DFT results

Task: estimate the r2SCAN meta-GGA result for Ba₂Ti₇O₁₆ (#148) (remark: has imaginary modes; without LO-TO splitting).
Answer: highest zone-center phonon frequency 763 cm-1

Task: estimate the r2SCAN meta-GGA result for RbHf2(PO4)3 (R-3c) (remark: without LO-TO splitting).
Answer: highest zone-center phonon frequency 1229 cm-1

Task: estimate the r2SCAN meta-GGA result for CaGa₂O₄ (#33) (remark: without LO-TO splitting).
Answer: highest zone-center phonon frequency 764 cm-1

Q: What does PBEsol+U give for CaCu₃O₄ (#223) (remark: without LO-TO splitting)?
A: The highest zone-center phonon frequency is 542 cm-1.

Task: estimate the r2SCAN+rVV10 result for Ba₃PtS₂ (#71) (remark: without LO-TO splitting).
Answer: highest zone-center phonon frequency 202 cm-1

Task: estimate the r2SCAN+rVV10 result for Tl₂Sc₂TeS₆ (#12) (remark: without LO-TO splitting).
Answer: highest zone-center phonon frequency 319 cm-1

Task: estimate the r2SCAN+rVV10 result for Ga2SeS (P-3m1) (remark: without LO-TO splitting).
Answer: highest zone-center phonon frequency 343 cm-1
When GaSe0.5S0.5 (alloy, layered hexagonal, P63/mmc) is measured, the highest zone-centre phonon is 340 cm⁻¹ (Raman spectroscopy).

Q: What does r2SCAN meta-GGA give for RbAl(SO₄)₂ (#164) (remark: has imaginary modes; without LO-TO splitting)?
A: The highest zone-center phonon frequency is 1314 cm-1.

Task: estimate the r2SCAN+rVV10 result for HfGeS3 (Pnma) (remark: without LO-TO splitting).
Answer: highest zone-center phonon frequency 345 cm-1

Task: estimate the r2SCAN meta-GGA result for Li₂O (#225) (remark: without LO-TO splitting).
Answer: highest zone-center phonon frequency 546 cm-1
In experiments on it, the highest zone-centre phonon is 520 cm⁻¹ (antifluorite, powder, Raman spectroscopy).

Task: estimate the r2SCAN meta-GGA result for L12 FePd₃ (remark: without LO-TO splitting).
Answer: highest zone-center phonon frequency 218 cm-1

Task: estimate the r2SCAN+U result for orthorhombic La₄Ni₃O₁₀ (#64) (remark: has imaginary modes; without LO-TO splitting).
Answer: highest zone-center phonon frequency 615 cm-1

Q: What does r2SCAN+U give for Sr2Mn3O8 (C2/m) (remark: without LO-TO splitting)?
A: The highest zone-center phonon frequency is 669 cm-1.

Q: What does r2SCAN meta-GGA give for SnNb3O6 (P63/mcm) (remark: has imaginary modes; without LO-TO splitting)?
A: The highest zone-center phonon frequency is 668 cm-1.

Q: What does r2SCAN+U give for rhombohedral CoZrF₆ (remark: without LO-TO splitting)?
A: The highest zone-center phonon frequency is 640 cm-1.

Q: What does r2SCAN meta-GGA give for Y₂SiO₅ (#62) (remark: without LO-TO splitting)?
A: The highest zone-center phonon frequency is 992 cm-1.
As measured, Y2SiO5 (C2/c) has a highest zone-centre phonon of 970.5 cm⁻¹ (infrared generalized ellipsometry).